Within LAK, NaCl-type GaAs is found to have a density of states within about 0.2 eV of the Fermi level of 0.545 states/eV per atom, a mean Fermi velocity of 8.951 10⁵ m/s and an energy relative to the zinc blende structure of 579.0 meV/atom.
Within PBE, Al1 As1 In3 Sb3 (Pmmm) is found to have a lattice constant a of 4.048 Å, a lattice constant b of 5.882 Å, a lattice constant c of 8.883 Å, a density of 6.372 g/cm³, a mean distance to the nearest neighbour of 2.870 Å and a shortest distance from Al to its first shell of neighbours of 2.845 Å.
Within PBE, Cs2S3 (Cmc21) is found to have a volume of 37 Å³/atom. As measured, Cs2S3 (Cmc21) has a volume of 34.21 Å³/atom (diffraction).
Ge3 N4 (Fd-3m) (lattice fixed to that of Si3N4) was studied in PET-OMat-S (machine-learned potential), where its shear modulus (Hill average) equals 214.9 GPa, its Young's modulus (Hill average) equals 562.0 GPa, its elastic constant C11 equals 680.6 GPa, its elastic constant C12 equals 390.2 GPa, its elastic constant C44 equals 279.4 GPa and its Poisson's ratio (Hill average) equals 0.308. Experiment gives unstrained Ge3 N4 (γ, spinel, Fd-3m) a shear modulus of 141 GPa (nanoindentation).